Calculated properties

Cu₆InSn (space group P4/nmm), superlattice with a 2 + 2 repeat
functional: HSE06
V/N: 14 Å^3/atom

Cr₄Fe₂AlGa (space group Pmmm), superlattice with a 1 + 1 repeat
functional: r2SCAN
V/N: 11 Å^3/atom

RbKBa₂P₂ (space group P4̄m2), superlattice with a 1 + 1 repeat
functional: vdW-DF-cx
V/N: 37 Å^3/atom

Sc2CoNiZn2 (space group Pmma), 2 + 2 superlattice
functional: PBEsol
V/N: 14 Å^3/atom

FePt₄Pd₃ (space group I4/mmm)
functional: MACE-MPA-0 (machine-learned potential)
V/N: 15 Å^3/atom

Ba₄SeSTe₂ (space group Pmm2)
functional: r2SCAN
V/N: 39 Å^3/atom

ZrNi2SiGe (space group P4/mmm), 2 + 2 superlattice
functional: SevenNet-l3i5 (machine-learned potential)
V/N: 15 Å^3/atom

Zn₄SSe₃ (space group I4̄2m)
functional: r2SCAN
V/N: 22 Å^3/atom

zinc-blende AlN
functional: PBEsol
V/N: 10 Å^3/atom
experiment: AlN (P63mc): volume 10.43 Å³/atom (diffraction)

BaAg₂ (space group P6/mmm)
functional: r2SCAN
V/N: 30 Å^3/atom
experiment: BaAg2 (Imma): volume 28.16 Å³/atom (diffraction)

Ca₂Cu₂AsSb (space group Pmma)
functional: PET-OMat-S (machine-learned potential)
V/N: 22 Å^3/atom

Hf₂ZrTaW₄Si₄ (space group Amm2), superlattice with a 1 + 1 repeat
functional: PET-OMat-S (machine-learned potential)
V/N: 16 Å^3/atom

SbTeSe (space group C2/m)
functional: PET-MAD-S 1.6 (machine-learned potential)
V/N: 34 Å^3/atom

MoPdPt (space group Cmme), superlattice with a 2 + 2 repeat
functional: PBEsol
V/N: 15 Å^3/atom

Zr₆Ga₂CN (space group C2/m), superlattice with a 1 + 1 repeat
functional: r2SCAN
V/N: 17 Å^3/atom

BaPtGaSnGe (space group Amm2), 2 + 2 superlattice
functional: HSE06
V/N: 23 Å^3/atom

BaSrNi₂Zn₂Si₂Ge₂ (space group P2), superlattice with a 2 + 2 repeat
functional: HSE06
V/N: 19 Å^3/atom

Sc2HfZrN4 (space group P4/mmm), 1 + 1 superlattice
functional: PBEsol
V/N: 11 Å^3/atom

MgPb₂SnSe₂S₂ (space group P2₁/m), superlattice with a 2 + 2 repeat
functional: HSE06
V/N: 25 Å^3/atom

Zr3Pt2Ni (space group P21/m)
functional: PBEsol
V/N: 18 Å^3/atom

Hf₂ZrSnS₇Te (space group Pm), superlattice with a 2 + 2 repeat
functional: r²SCAN+D3(BJ)
V/N: 24 Å^3/atom

TaCo4Cu (space group F-43m)
functional: PBEsol
V/N: 11 Å^3/atom

NiRuAl3 (space group Cmmm), 1 + 1 superlattice
functional: HSE06
V/N: 13 Å^3/atom

Cs2LaScCd2S6 (space group Amm2), 2 + 2 superlattice
functional: r2SCAN
V/N: 29 Å^3/atom

SrCo2Ga (space group Pmmn)
functional: PBEsol
V/N: 19 Å^3/atom

VCoNiSi3 (space group R3m)
functional: SevenNet-l3i5 (machine-learned potential)
V/N: 13 Å^3/atom

AlB2-type MgB2 (space group P6/mmm)
functional: AM05
V/N: 10 Å^3/atom
experiment: volume 9.68 Å³/atom (diffraction)

LaRuGe (space group P4/nmm)
functional: MACE-MPA-0 (machine-learned potential)
V/N: 22 Å^3/atom

WNi₂ (space group Cmcm)
functional: SevenNet-0 (machine-learned potential)
V/N: 13 Å^3/atom

B2 CoGa
functional: CHGNet 0.3.0 (machine-learned potential)
V/N: 12 Å^3/atom
experiment: volume 11.98 Å³/atom (diffraction)

Mn2FeNi (space group Cmmm)
functional: PBEsol
remark: doubtful
V/N: 10 Å^3/atom

SrMg₂InO (space group P4/mmm)
functional: MACE-MPA-0 (machine-learned potential)
V/N: 21 Å^3/atom